revPBE predicts that dhcp Al [P63/mmc] (+2% biaxial strain in the (0001) plane) has an average volume per atom of 16.9 Å^3/atom. Experiment gives unstrained Al (Fm-3m) a volume of 16.41 Å³/atom (diffraction).

RPBE gives TaAl2 [P6_222] an average volume per atom of 17.2 Å^3/atom.

GGA-PBEsol predicts that hexagonal HfB2 has an average volume per atom of 9.7 Å^3/atom. When it is measured, the volume is 9.90 Å³/atom (diffraction).

PET-OMAD-S+D3(BJ) (machine-learned potential) predicts that Hf2SnPtS8 [P2/m] ([100] axis strained uniaxially by -0.8%) has an average volume per atom of 19.6 Å^3/atom.

MACE-MPA-0 (machine-learned potential) predicts that Hf2Zr3VN6 [C2] ([010] axis strained uniaxially by +1.5%) has an average volume per atom of 11.7 Å^3/atom.

MACE-MPA-0 (machine-learned potential) gives Ni2GaBi [Pmn2_1] ((001) biaxial strain, ε = -1.6%) an average volume per atom of 16.1 Å^3/atom.

vdW-DF-cx gives Nb3MoS8 [P-6m2] an average volume per atom of 18.8 Å^3/atom.

r²SCAN gives V2MoS6 [P4_2/mnm] (at a pressure of 15 GPa) an average volume per atom of 16.0 Å^3/atom.

PBE+D3(BJ) gives rutile SnO2 an average volume per atom of 12.8 Å^3/atom. Experiment gives it a volume of 11.91 Å³/atom (diffraction).

r²SCAN predicts that In3Al3P2Sb4 [P3m1] has an average volume per atom of 29.1 Å^3/atom.

GGA-PBEsol gives ZrTa [Cmmm] an average volume per atom of 19.4 Å^3/atom.

GGA-PBE predicts that In2GaSb3 [Pm] ([001] axis strained uniaxially by -3%) has an average volume per atom of 33.8 Å^3/atom.